* NbFeO4 (Cmmm, No. 65), ferromagnetic order: DFT-PBEsol magnetic moment per atom 0.8 μB per atom
* MnFe2Ni9 (P4/mmm), +2.25% biaxial strain in the (001) plane, other dimensions held: RPBE magnetic moment per atom 1.2 μB per atom
* Mn2Cl3Br3, freestanding sheet: DFT-PBE magnetic moment per atom 1.0 μB per atom
* Cr2P2VO8 (P21/c, No. 14): PBE+U magnetic moment per atom 0.0 μB per atom
* Ga2Ir2Eu (P4/nmm, No. 129): PBE+U magnetic moment per atom 0.0 μB per atom
* CrTiNb2N4 (P2/m, No. 10): DFT-PBEsol magnetic moment per atom 0.0 μB per atom
* CoCu (P-6m2), +1.5% biaxial strain in the (10-10) plane: DFT-r2SCAN magnetic moment per atom 0.9 μB per atom
* CoMn4Li7O12 (C2, No. 5), (001)-plane biaxial strain: +2%: PBE0 (remark: not the ground state) magnetic moment per atom 0.6 μB per atom
* AlInCu2O5 (P63/mmc, No. 194): r2SCAN+D4 magnetic moment per atom 0.2 μB per atom
* NiCo3Fe4 (P4/mmm, No. 123): DFT-PBE magnetic moment per atom 2.2 μB per atom
* Fe5Ni (Cmmm), +1.5% biaxial strain in the (001) plane: optB88-vdW magnetic moment per atom 2.3 μB per atom
* Ru2GdGe2 (I4/mmm, No. 139), same cell size and shape as GdFe2Ge2: DFT-r2SCAN (remark: doubtful) magnetic moment per atom 1.4 μB per atom [experiment: unstrained Ru2GdGe2 (I4/mmm): saturation moment per atom = 1.4 μB (in a saturating field, 2 K, vibrating-sample magnetometry)]